DFT results

With optB88-vdW, we obtain for Ca2KRbSb2 (P4mm, No. 99) a volume per atom of 39.5 Å³/atom.

Calculations on Pd2V2Ta (Fmmm, No. 69) with DFT-PBEsol (remark: doubtful: it relaxed to a cell whose proportions differ from the given one's by over 8%) yield a volume per atom of 14.6 Å³/atom.

Calculations on RuW2NbC4 (Cmm2, No. 35) with DFT-PBEsol yield a bulk elastic modulus of 371 GPa.

Calculations on ScHfGe4 (Pm) with optB86b-vdW yield a volume per atom of 18.2 Å³/atom.

Calculations on Ga2Al3Sb2As3 (Cm, No. 8) (+0.5% equibiaxial strain in (001)) with DFT-HSE06 yield a computed Eg (direct) of 1.691 eV, a strain energy per atom of 0.491 meV/atom and a mean biaxial stress (tension positive) of 0.620 GPa.

Calculations on MoS3 (Imma, No. 74) (+1% equibiaxial strain in (001)) with r²SCAN-L yield a density of electronic states g(E) within roughly 0.2 eV on either side of the Fermi level of 0.685 states/eV per atom.

With LAK, we obtain for WHgN2 (P6_3/mmc, No. 194) a density of electronic states g(E) within roughly 0.2 eV on either side of the Fermi level of 0.397 states/eV per atom.

Calculations on Al8P4As3Sb (P3m1) (-0.75% uniaxial strain along [11-20]) with DFT-PBEsol yield a volume per atom of 22.2 Å³/atom.

Calculations on Zn3Be2Se5 (R3m, No. 160) with LMBJ yield a computed Eg (direct) of 3.287 eV.

Calculations on Al2AgCuCo4 (Cmmm, No. 65) (+3% equibiaxial strain in (001)) with PET-OMat-S (machine-learned potential) yield a lowest Γ-point phonon frequency excluding acoustic modes (imaginary reported as negative) of -25.48 1/cm.

Calculations on AuCs (Cmcm, No. 63) with vdW-DF-cx yield an E_f of -0.34 eV/atom.

Measurements on MgSiN2 (Pna21) find a band gap of 5.6 eV (X-ray emission and absorption). With r²SCAN50, we obtain for chalcopyrite MgSiN2 (I-42d) a computed band gap Eg of 7.69 eV.

In the lab, In0.5Ga0.5As (alloy, F-43m) shows a thermal conductivity of 0.05 W/(cm K) (polycrystal, lattice part, minimum of the alloy series). Calculations on ordered In0.5Ga0.5As (I-42d, No. 122) with DFT-r2SCAN yield a lowest Γ-point phonon frequency excluding acoustic modes (imaginary reported as negative) of 63.63 1/cm, a Tr(κL)/3 at 300 K of 16.68 W/(m·K), a phonon thermal conductivity κph in the plane normal to c at 300 K of 16.96 W/(m·K), a c-axis lattice thermal conductivity at 300 K of 16.12 W/(m·K) and an average κL at 300 K (isotopically pure) of 16.75 W/(m·K).

Calculations on ZnCd2Mg2Te5 (R3m, No. 160) with PET-OMat-S (machine-learned potential) yield an E_f of -0.62 eV/atom.

With DFT-r2SCAN, we obtain for MgLiKTe2 (I-4m2, No. 119) a lattice parameter a of 4.541 Å, a cell parameter along the c axis of 15.06 Å, a density of 3.482 g/cm^3 and a mean nearest-neighbour distance of 3.012 Å.

Calculations on ordered ZnIn0.5Ga0.5 (P4/mmm, No. 123) with DFT (LDA) (remark: doubtful) yield an average electron speed at the Fermi level of 11.34 10⁵ m/s.

With DFT-HSE06, we obtain for Al6Pd4RuCo (I4/mmm, No. 139) a computed band gap Eg of 0.00 eV.

With PET-OMAD-S (machine-learned potential), we obtain for SrSn2Se3 (P-3m1) a volume per atom of 27.8 Å³/atom.

With optB88-vdW, we obtain for ZrSnSi2O7 (C2, No. 5) a volume per atom of 13.1 Å³/atom.

With MACE-MPA-0 (machine-learned potential), we obtain for CsMg4Sb3 (P4/mmm) a G_VRH of 13.19 GPa, an isotropic Young's modulus in the Voigt–Reuss–Hill (VRH) scheme of 33.64 GPa, an elastic tensor component C11 of 48.58 GPa, an elastic tensor component C12 of 16.35 GPa, an elastic tensor component C13 of 14.48 GPa and an elastic tensor component C33 of 38.39 GPa.

Calculations on Al5N4P (Imm2) with DFT-r2SCAN yield a lowest Γ-point phonon frequency excluding acoustic modes (imaginary reported as negative) of 159.0 1/cm.

With SOGGA, we obtain for AuBa2 (P-3m1, No. 164) (remark: without LO-TO splitting) a highest optical phonon frequency at Γ of 91 1/cm.

Calculations on Hg2Cd5S6Se (Imm2, No. 44) (+2% [100] uniaxial strain) with Stillinger-Weber (force field) yield a volume per atom of 25.6 Å³/atom.

Calculations on rhombohedral graphite (C) (-1.2% equibiaxial strain in (0001)) with r²SCAN+rVV10 yield a strain energy per atom of 10.65 meV/atom and a mean biaxial stress (tension positive) of -16.46 GPa.

With optB88-vdW, we obtain for VTi3C2N2 (Cmmm, No. 65) a computed band gap Eg of 0.00 eV.

With DFT-PBEsol, we obtain for HgBeS2 (P-4m2, No. 115) (remark: without LO-TO splitting) a highest optical phonon frequency at Γ of 532 1/cm.

Calculations on Pt5Hf (Cmmm, No. 65) with DFT-PBEsol yield a volume per atom of 15.6 Å³/atom.

With r²SCAN+rVV10, we obtain for MnCaBr6 (C2, No. 5) (remark: doubtful) a directionally averaged hole effective mass (harmonic mean) of 1.189 m_e.

In experiments on Bi2O2Se (I4/mmm) at ambient pressure, the volume is 18.49 Å³/atom (diffraction). Calculations on Bi2O2Se (I4/mmm, No. 139) (under 10 GPa) with DFT-r2SCAN yield a volume per atom of 17.0 Å³/atom.

With DFT-r2SCAN, we obtain for Ni2SrSi (R-3m, No. 166) an electron-phonon resistivity at 300 K of 10.8 μΩ·cm.

Calculations on B7N2P4As (R3m) with DFT-HSE06 yield a computed Eg (direct) of 1.431 eV and a directionally averaged hole effective mass (harmonic mean) of 0.330 m_e.

With DFT-PBEsol, we obtain for AlSc2N3 (P-3m1, No. 164) (+2.4% equibiaxial strain in (0001)) a strain energy per atom of 18.58 meV/atom and a mean biaxial stress (tension positive) of 11.78 GPa.